Simulation summary

formula & symmetry & case & theory & remark & result & experiment \\
\hline
tetragonal ZrO2 & - & +2% uniaxial strain along [110], other dimensions held & DFT-PBEsol & - & strain energy 5.910 meV per atom; uniaxial stress (tension positive) 8.940 GPa & - \\
Nb2TiC3 & Immm, no. 71 & - & DFT-PBE & - & density of states within about 0.2 eV of the Fermi energy 0.331 states/eV per atom & - \\
ω-Ti & - & +0.8% biaxial strain in the (11-20) plane & DFT-PBE & - & lowest optical-branch frequency at the BZ center (negative for an imaginary mode) 131.9 cm⁻¹ & - \\
ZnTeO4 & F-43m, no. 216 & - & DFT-PBEsol & - & a 8.576 angstrom; density 2.706 g/cc; average nearest-neighbour interatomic distance 1.829 angstrom & - \\
MnNiSb2 & P-3m1, no. 164 & - & DFT-PBE & not the ground state; doubtful & mean magnitude of the group velocity on the Fermi surface 4.462 10⁵ m/s & - \\
Sb2TaNbS8 & - & 2D sheet, +1% biaxial strain in its plane & DFT-PBE & without LO-TO splitting & highest phonon wavenumber at q = 0 (without LO–TO splitting) 335 cm⁻¹ & - \\
CdHgZn6S8 & P3m1 & +6.75% shear strain between [11-20] and [1-100] & DFT-PBE & - & orientationally averaged effective hole mass (harmonic average) 0.464 mₑ & - \\
GaAlO3 & R-3, no. 148 & - & SevenNet-l3i5 (machine-learned potential) & - & volume 9.4 Å^3/atom & - \\
BN & P-6m2, no. 187 & - & r2SCAN+rVV10 & - & calculated energy gap 4.86 eV & optical gap 6.04 eV (deep-UV cryogenic micro-photoluminescence of the exciton) \\
TiF3 & - & 2D sheet & DFT-HSE06 & - & maximum local spin moment 0.931 μ_B & - \\
cubic SrRuO3 & Pm-3m, no. 221 & at 12 GPa & DFT-PBE & not the ground state & density of states within about 0.2 eV of the Fermi energy 0.479 states/eV per atom; spin polarization around the Fermi energy 0.29 %; maximum local spin moment 0.895 μ_B & SrRuO3 (perovskite, Pnma) at ambient pressure: ordered moment 1.4 μB (for Ru, neutron diffraction) \\
LiBaGaP2 & I-4m2 & -2% uniaxial strain along [001] & GLLB-SC & - & orientationally averaged effective hole mass (harmonic average) 0.314 mₑ & - \\